{"compound": "V6PdHg", "space_group": "Pm-3", "method": "r2SCAN", "largest atomic moment [μB]": 1.13, "magnetisation [T]": 0.00, "size of the spin polarisation at Fermi level [%]": 0.0, "lead of parallel spins over the best other order [meV per magnetic atom]": -43}
{"compound": "LiNiSnO4", "space_group": "Imma", "method": "r²SCAN+U", "largest atomic moment [μB]": 1.02, "magnetisation [T]": 0.15, "lead of parallel spins over the best other order [meV per magnetic atom]": 4}
{"compound": "alpha-sodium manganese dioxide", "method": "r²SCAN+rVV10", "largest atomic moment [μB]": 3.21, "magnetisation [T]": 0.00, "lead of parallel spins over the best other order [meV per magnetic atom]": -75, "observed": "ordered moment 2.92 μB (for Mn)"}
{"compound": "Sr2NiMnO6", "space_group": "P-3m1", "method": "r2SCAN", "largest atomic moment [μB]": 2.44, "magnetisation [T]": 0.00, "lead of parallel spins over the best other order [meV per magnetic atom]": -3}
{"compound": "BaSrRu2O6", "space_group": "I4/mmm", "method": "r2SCAN", "largest atomic moment [μB]": 1.19, "magnetisation [T]": 0.39, "size of the spin polarisation at Fermi level [%]": 65, "lead of parallel spins over the best other order [meV per magnetic atom]": 18}
{"compound": "Sc2FeH2", "space_group": "I4/mmm", "method": "r2SCAN", "largest atomic moment [μB]": 2.75, "magnetisation [T]": 0.00, "size of the spin polarisation at Fermi level [%]": 0.0, "lead of parallel spins over the best other order [meV per magnetic atom]": -29}
{"compound": "Rb2CuFeCl6", "space_group": "C2/m", "method": "r²SCAN+U+rVV10", "remark": "the magnetic order is undecided", "largest atomic moment [μB]": 3.57, "magnetisation [T]": 0.00, "lead of parallel spins over the best other order [meV per magnetic atom]": -8}
{"compound": "LiMnN2", "space_group": "Pna21", "method": "r2SCAN", "remark": "the magnetic order is undecided", "largest atomic moment [μB]": 1.55, "magnetisation [T]": 0.00, "size of the spin polarisation at Fermi level [%]": 0.0, "lead of parallel spins over the best other order [meV per magnetic atom]": -1}
{"compound": "CrRh2Te4", "space_group": "C2/m", "method": "PBE", "largest atomic moment [μB]": 3.14, "magnetisation [T]": 0.00, "size of the spin polarisation at Fermi level [%]": 0.0, "lead of parallel spins over the best other order [meV per magnetic atom]": -31}
{"compound": "Li3Cr2TiO6", "space_group": "C2/m", "method": "r²SCAN+U", "largest atomic moment [μB]": 2.39, "magnetisation [T]": 0.00, "lead of parallel spins over the best other order [meV per magnetic atom]": -44}
{"compound": "NaMn2O4", "space_group": "C2/c", "method": "r2SCAN", "largest atomic moment [μB]": 3.20, "magnetisation [T]": 0.00, "lead of parallel spins over the best other order [meV per magnetic atom]": -47}
{"compound": "LiNiIrO4", "space_group": "Imma", "method": "r²SCAN+U", "largest atomic moment [μB]": 1.56, "magnetisation [T]": 0.00}
{"compound": "V8O7F2", "space_group": "R-3m", "method": "r²SCAN+U+rVV10", "largest atomic moment [μB]": 2.19, "magnetisation [T]": 0.00}
{"compound": "Fe6GaSn", "space_group": "Fm-3m", "method": "r2SCAN", "largest atomic moment [μB]": 2.71, "magnetisation [T]": 1.70, "size of the spin polarisation at Fermi level [%]": 17, "lead of parallel spins over the best other order [meV per magnetic atom]": 144}
{"compound": "Rb2MnTe2", "space_group": "Ibam", "method": "r2SCAN", "largest atomic moment [μB]": 4.33, "magnetisation [T]": 0.00, "lead of parallel spins over the best other order [meV per magnetic atom]": -103}
{"compound": "NiMnF6", "space_group": "R-3", "method": "r²SCAN+rVV10", "remark": "the magnetic order is undecided", "largest atomic moment [μB]": 2.40, "magnetisation [T]": 0.13, "lead of parallel spins over the best other order [meV per magnetic atom]": -3, "observed": "saturation moment per atom 0.569 μB (LiSbF6 type, 4.2 K, magnetization vs 1/H)"}
{"compound": "Li2V3O5", "space_group": "C2/m", "method": "r²SCAN+U", "largest atomic moment [μB]": 1.77, "magnetisation [T]": 0.00, "lead of parallel spins over the best other order [meV per magnetic atom]": -106}
{"compound": "La3CoSb4Te2", "space_group": "P4/nmm", "method": "r2SCAN", "remark": "the magnetic order is undecided", "largest atomic moment [μB]": 1.32, "magnetisation [T]": 0.05, "size of the spin polarisation at Fermi level [%]": 19, "lead of parallel spins over the best other order [meV per magnetic atom]": 0.0}
{"compound": "Ra3Fe4O8Cl2", "space_group": "C2/m", "method": "r2SCAN", "largest atomic moment [μB]": 3.46, "magnetisation [T]": 0.00, "lead of parallel spins over the best other order [meV per magnetic atom]": -514}
{"compound": "LaFeO3", "space_group": "I4/mcm", "method": "r²SCAN+U", "largest atomic moment [μB]": 3.90, "magnetisation [T]": 0.00, "lead of parallel spins over the best other order [meV per magnetic atom]": -266, "observed": "LaFeO3 (Pnma): saturation magnetisation 0.008294 T (weak ferromagnetism of canted antiferromagnet); LaFeO3 (orthorhombic perovskite, Pnma): ordered moment 4.4 μB (for Fe, neutron diffraction)"}
{"compound": "FePdF6", "space_group": "P4/mmm", "method": "r²SCAN+U", "largest atomic moment [μB]": 4.05, "magnetisation [T]": 0.00, "size of the spin polarisation at Fermi level [%]": 0.0, "lead of parallel spins over the best other order [meV per magnetic atom]": -83}
{"compound": "PbCuO2Br", "space_group": "P2_1/m", "method": "r²SCANh", "largest atomic moment [μB]": 0.10, "magnetisation [T]": 0.03}
{"compound": "LiCu3O4", "space_group": "Cmmm", "method": "r2SCAN", "largest atomic moment [μB]": 0.56, "magnetisation [T]": 0.00, "lead of parallel spins over the best other order [meV per magnetic atom]": -99}
{"compound": "Cr3Se3Br2Cl", "space_group": "P31m", "method": "r²SCAN+rVV10", "largest atomic moment [μB]": 2.94, "magnetisation [T]": 0.51, "lead of parallel spins over the best other order [meV per magnetic atom]": 1}
{"compound": "KMoO(PO4)Cl", "space_group": "P4/nmm", "method": "r²SCAN+U", "largest atomic moment [μB]": 0.42, "magnetisation [T]": 0.00, "lead of parallel spins over the best other order [meV per magnetic atom]": -2, "observed": "KMoO(PO4)Cl (C2/m): ordered moment 0.54 μB (for Mo, 1.5 K, neutron powder diffraction)"}
{"compound": "GdMgCu4", "space_group": "F-43m", "method": "r2SCAN", "largest atomic moment [μB]": 7.12, "magnetisation [T]": 0.00, "size of the spin polarisation at Fermi level [%]": 0.0, "lead of parallel spins over the best other order [meV per magnetic atom]": -22}
{"compound": "CoPd2Se2", "space_group": "Ibam", "method": "r2SCAN", "largest atomic moment [μB]": 1.02, "magnetisation [T]": 0.00, "size of the spin polarisation at Fermi level [%]": 0.0, "lead of parallel spins over the best other order [meV per magnetic atom]": -17}
{"compound": "Sc2ZnGa", "space_group": "Amm2", "method": "r2SCAN", "largest atomic moment [μB]": 0.24, "magnetisation [T]": 0.13, "size of the spin polarisation at Fermi level [%]": 14, "lead of parallel spins over the best other order [meV per magnetic atom]": 12}
{"compound": "GdSI", "space_group": "P21/c", "method": "r²SCAN+D3", "largest atomic moment [μB]": 6.98, "magnetisation [T]": 0.00, "lead of parallel spins over the best other order [meV per magnetic atom]": -2}
{"compound": "AlMoCl6", "space_group": "C2/m", "method": "r²SCAN+rVV10", "largest atomic moment [μB]": 1.92, "magnetisation [T]": 0.00, "lead of parallel spins over the best other order [meV per magnetic atom]": -157}
{"compound": "Rb2NaNiF6", "space_group": "Fm-3m", "method": "r²SCAN+U", "largest atomic moment [μB]": 2.23, "magnetisation [T]": 0.24}
{"compound": "K2CrAs2", "space_group": "Cmcm", "method": "r2SCAN", "largest atomic moment [μB]": 3.31, "magnetisation [T]": 0.00, "lead of parallel spins over the best other order [meV per magnetic atom]": -173.5}